First-principles data

compound, space group, case, theory, theoretical energy gap [eV], observed
C8H6N2O2Te4, P-1, -, LDA, 0.00, -
CuCoS2, P63/mmc, -, vdW-DF, 0.33, -
SrPtO3, Imma, -, BLYP, 0.22, -
β1-Ni3Si, -, -, PBEsol, 0.00, "band gap = 0 eV (metallic, no gap)"
BaPb2Ag3O6, C2/m, -, HISS+SOC, 0.00, -
FeCo10Ni, Pmm2, -, HSEsol, 0.00, -
Ga5Al2Sb7, I-4m2, -, HSE06, 1.04, -
LaAg6Si2, P4/mmm, -, SCAN, 0.00, -
TiBr2Cl, Amm2, -, PBEsol, 0.18, -
AuZrP2, P4/nmm, -, MS-B86bl, 0.00, -
TaPt7, Fm-3m, -, MS2, 0.00, -
P, Pa-3, P = 4.5 GPa, HSEsol, 0.00, "P (black phosphorus (orthorhombic), Cmce) at ambient pressure: band gap = 0.33 eV (4.4 K, scanning tunneling spectroscopy)"
HgMg3S4, R3m, -, PBEsol, 1.20, -
zinc-blende InP, -, -, GLLB-SC, 1.39, "band gap = 1.42 eV (zincblende, direct)"
AuNCO, Cmcm, -, DD-r2SCANH+SOC, 2.23, -
PbMgSnS3, P3m1, -, N12-SX, 0.60, -
BeZn4Se2Te3, R3m, -, HSE06, 1.73, -
MoCo5Pt6, Immm, P = 6 GPa, MS-B86bl, 0.00, -
Ir3Fe, Cmcm, -, PBEsol, 0.00, -
Hf4AuGeC2, P-6m2, biaxially strained by +3% in the (0001) plane, MVS, 0.00, -
Ba2IrPtIn4, Amm2, uniaxial strain ε = +2% along [010], optPBE-vdW, 0.00, -
ordered Ga0.5Al0.5N, Cm, -, GLLB-SC, 4.66, -
Nb3SnC, Cmcm, "biaxially strained by +3% in the (100) plane, cell otherwise fixed", r²SCAN, 0.00, -
Ga3AlSe2S2, P3m1, uniaxial strain ε = -1.2% along [1-100], PBEsol+D3(BJ), 1.30, -